{"compound": "Te4As3PSe2", "space_group": "Cm", "method": "r2SCAN+D3(BJ)", "hole mass (harmonic mean over directions) [m_e]": 0.189}
{"compound": "trigonal Fr2KI3", "space_group": "P-3m1", "system": "P3m1-type order, 17% pairs of dissimilar atoms", "method": "r²SCAN", "volume [Å³/atom]": 56.0}
{"compound": "tetragonal NaAu3ZrTe4", "space_group": "P-42m", "method": "DFT-LDA", "mean electron mass [m_e]": 0.26}
{"compound": "trigonal Ga3PNSb", "space_group": "P3m1", "method": "GGA-PBEsol", "energy of formation [eV/atom]": -0.02}
{"compound": "CdS", "space_group": "R-3m", "method": "PBEsol+D3", "remark": "doubtful: it relaxed to a cell whose proportions differ from the given one's by over 8%", "volume [Å³/atom]": 22.6, "measured": "CdS (F-43m): volume = 24.81 Å³/atom (diffraction)"}
{"compound": "Sc3ZrIn2C2", "space_group": "P-3m1", "method": "r²SCAN", "density of states within about 0.4 eV of the Fermi level [states/eV per atom]": 0.472}
{"compound": "trigonal AsAl4B3N8", "space_group": "P3m1", "method": "r2SCAN+D3(BJ)", "density [g/cm³]": 2.602, "mean distance to the nearest neighbour [Å]": 1.706, "lattice constant a [Å]": 2.900, "lattice constant c [Å]": 28.69, "mean distance from the As site to its 3 nearest neighbours [Å]": 1.923}
{"compound": "β-TaNO", "system": "pressure: 5 GPa", "method": "HSE", "calculated smallest direct gap [eV]": 3.376, "measured": "TaNO (P21/c) at ambient pressure: smallest direct gap = 2.67 eV (powder, optical)"}
{"compound": "Ca3Fe2CuO8", "space_group": "Pmmm", "method": "r²SCAN", "net moment [μB/atom]": 0.55}
{"compound": "Au2Cu", "space_group": "Cmmm", "method": "r²SCAN", "volume [Å³/atom]": 15.7}
{"compound": "hexagonal Nb4Ga3", "space_group": "P6/mmm", "system": "under uniaxial strain of +0.5% in the [1-100] direction", "method": "r²SCAN", "lattice constant a [Å]": 5.155, "lattice constant c [Å]": 5.016, "density [g/cm³]": 8.387, "mean distance to the nearest neighbour [Å]": 2.613, "shortest distance from Ga to its first shell of neighbours [Å]": 2.563, "longest distance from Ga to its first shell of neighbours [Å]": 2.918}
{"compound": "tetragonal Pd2Co3Pt2Ni", "space_group": "I-4m2", "method": "GGA-PBEsol", "spin polarisation near the Fermi level [%]": -65.08, "largest spin moment on one atom [μB]": 1.912}